Calculated properties

| compound | symmetry | system | experiment | functional | remark | result |
|---|---|---|---|---|---|---|
| NiAs-type PtSb | P63/mmc | - | - | PBEsol | - | electronic density of states near the Fermi level (within about 0.2 eV) 0.443 states/eV per atom; average vF 8.053 10⁵ m/s; G_Hill 35.25 GPa; aggregate Young's modulus Y (VRH) 97.64 GPa; single-crystal elastic constant C11 180.8 GPa; single-crystal elastic constant C12 121.9 GPa |
| wurtzite BP | P63mc | -1.2% biaxial strain in the (11-20) plane | - | rSCAN | - | energy difference ΔE with respect to the unstrained lattice 5.141 meV per atom; average in-plane normal stress (+ tensile, − compressive) -5.912 GPa |
| Ca3GeAs | Pm-3m | - | - | r²SCAN | - | Hill-averaged Poisson ratio 0.249; longitudinal acoustic velocity (polycrystalline average) 4.844 km s⁻¹; transverse wave speed cT in a polycrystalline solid 2.801 km s⁻¹; Debye temperature (elastic) 289.4 K |
| ordered NaMg0.75Zn0.25As | I-42m | - | - | LDA | - | electron effective mass 0.10 m₀ |
| BaAlGeH | P3m1 | +1% biaxial strain in the (0001) plane | unstrained BaAlGeH (P3m1): a = 4.344 Å (295 K, powder X-ray diffraction) | PBEsol | - | a 4.373 angstrom; lattice parameter c 5.062 angstrom; mass density 4.714 g cm⁻³; average nearest-neighbour interatomic distance 2.159 angstrom; d_min(Ge–first shell) 2.560 angstrom; maximum distance from Ge to its first-shell neighbors 2.560 angstrom |
| hcp Tc | P63/mmc | - | band gap 0 eV (a metal, no gap) | AM05 | - | calculated energy band gap 0.00 eV |
| ε-Ti2N | - | - | volume 12.37 Å³/atom (diffraction) | r²SCAN | - | volume per atom 12.3 Å³/atom |
| rock-salt CdO | - | - | - | LDA (VWN) | doubtful | electronic density of states near the Fermi level (within about 0.4 eV) 0.048 states/eV per atom |